| formula | space group | system | theory | remark | result | expt. |
|---|---|---|---|---|---|---|
| AuPtTi6 | Pm-3 | - | DFT-r2SCAN | - | ΔE_f -0.54 eV atom⁻¹ | - |
| V2CP MAX phase | - | (10-10) surface plane | DFT-r2SCAN | - | surface energy σ 1.85 J/m2 | - |
| Cs2GeSe3 | C2/m | - | r2SCAN+rVV10 | - | bulk modulus K 15 GPa | - |
| SrH2O | P21/m | - | DFT-r2SCAN | - | ΔE_f -1.46 eV atom⁻¹ | - |
| MoYN3 | C2/c | - | DFT-HSE06 | - | calculated band gap 2.98 eV | - |
| C4H7O4N7 | P-1 | - | r2SCAN+rVV10 | - | bulk modulus K 16 GPa | - |
| Tl2O3 | R-3c | - | DFT-r2SCAN | - | volume 14.4 Å3/atom | Tl2O3 (Ia-3): volume = 14.61 Å³/atom (diffraction) |
| MgBa2P2 | Cmc21 | - | r2SCAN+rVV10 | - | G-modulus 25 GPa; Young's modulus E 63 GPa | - |
| Ir2Sr3O7 | P2/c | (100) surface plane | DFT-r2SCAN | - | ionisation energy 2.16 eV | - |
| CoHfSi | Pnma | (210) surface plane | DFT-r2SCAN | - | surface energy σ 2.28 J/m2 | - |
| Pb2PtO4 | Pbam | - | r2SCAN+rVV10 | - | G-modulus 24 GPa; Young's modulus E 62 GPa | - |
| SnSc3 | P63/mmc | - | DFT-r2SCAN | - | ΔE_f -0.51 eV atom⁻¹ | - |
| spinel Cr2ZnO4 | - | - | DFT-r2SCAN | - | theoretical density 5.39 g cm⁻³; E_hull (compound itself excluded from the hull) -58 meV/atom; cohesion energy 5.11 eV atom⁻¹ | density = 5.29 g/cm³ (298 K) |
| Ti2Sc2O7 | Fd-3m | - | DFT-r2SCAN | - | G-modulus 107.1 GPa; Young's modulus E 275 GPa | - |
| LiCaI3 | P21/m | - | DFT-HSE06 | - | calculated band gap 4.77 eV | - |
| Nb2NdO6F | Imma | - | DFT-HSE06 | 4f levels left out | calculated band gap 3.97 eV | - |
| Fe3Ge2 | R-3m | - | r2SCAN+DMFT at 600 K with a fixed double counting | - | share of the density of states projected onto magnetic ions at the poorer gap edge in dynamical mean-field theory (0 if there is no gap or a wide band sets it) 0.00 % | - |
| Al2Ag9Ca | I41/amd | (100) surface plane | DFT-r2SCAN | - | surface energy σ 0.98 J/m2 | - |
| Ti9O2N4 | P-3c1 | (11-20) surface plane | DFT-r2SCAN | - | electron work function 3.48 eV | - |
| Au5Cu2 | I4/mmm | - | DFT-r2SCAN | - | calculated band gap 0.00 eV | - |
| Pt2ScB | P6222 | (21-30) surface plane | DFT-r2SCAN | - | surface energy σ 1.89 J/m2 | - |
| L21 AlHfCo2 | - | - | DFT-r2SCAN | - | G-modulus 109 GPa; Young's modulus E 267 GPa | - |
| Mo4Bi2BaO16 | C2/c | - | r2SCAN+rVV10 | - | theoretical density 6.11 g cm⁻³; E_hull (compound itself excluded from the hull) -13 meV/atom; cohesion energy 5.52 eV atom⁻¹ | - |
| FeBiO4 | I41md | - | r2SCAN+U | - | volume 12.1 Å3/atom | - |
| L12 Pt3Fe | Pm-3m | - | r2SCAN+DMFT at 600 K with a fixed double counting | - | share of the density of states projected onto magnetic ions at the poorer gap edge in dynamical mean-field theory (0 if there is no gap or a wide band sets it) 0.00 % | - |
| TlTi3 | I4/mmm | - | DFT-r2SCAN | - | magnetic moment 0.00 μB/atom | - |
| PbIn2Y | P4/mmm | - | DFT-r2SCAN | - | theoretical density 8.39 g cm⁻³; E_hull (compound itself excluded from the hull) 16 meV/atom; cohesion energy 3.40 eV atom⁻¹; N(E_F) 0.43 per eV per atom | - |
| Na2Pb2Ge2O7 | P-3 | - | derived from r2SCAN and from the RPA on formation and cohesion (on r2SCAN's orbitals) | - | RPA correction to the DFT formation energy -0.041 eV atom⁻¹ | - |
| Zn4Cu2Ca9O14 | C2/m | - | DFT-HSE06 | - | calculated min. direct gap 3.96 eV; theoretical density 4.13 g cm⁻³; E_hull (compound itself excluded from the hull) 45 meV/atom | - |
| TaZnO3 | P-1 | - | G₀W₀@r2SCAN, before the exciton | - | calculated QP gap E_g (G₀W₀, no e–h interaction) 3.23 eV | - |
| Bi14O34S5 | C2 | (40-1) surface plane | r2SCAN+rVV10 | may be polar | surface energy σ 0.66 J/m2 | - |
| Pd5Mn | P-62m | - | DFT-r2SCAN | - | calculated band gap 0.00 eV | - |